PBE+D3(BJ) predicts that wurtzite CdS [P63mc] (remark: without LO-TO splitting) has a highest phonon wavenumber at q = 0 (without LO–TO splitting) of 296 cm^-1. Measurements on CdS (F-43m) find a highest zone-centre phonon of 246 cm⁻¹ (film, 4.1 nm, 100 K, in situ resonant Raman).
MACE-MPA-0 (machine-learned potential) gives hexagonal RhCu [P-6m2] (remark: without LO-TO splitting) a highest phonon wavenumber at q = 0 (without LO–TO splitting) of 224 cm^-1.
rev-vdW-DF2 predicts that monoclinic Sn2Ge2Se3Te [Pm] (remark: without LO-TO splitting) has a highest phonon wavenumber at q = 0 (without LO–TO splitting) of 205 cm^-1.
CHGNet 0.3.0 (machine-learned potential) predicts that CsK3Cl4 [Pm-3m] (-1.6% biaxial strain in the (001) plane) (remark: without LO-TO splitting) has a highest phonon wavenumber at q = 0 (without LO–TO splitting) of 160 cm^-1.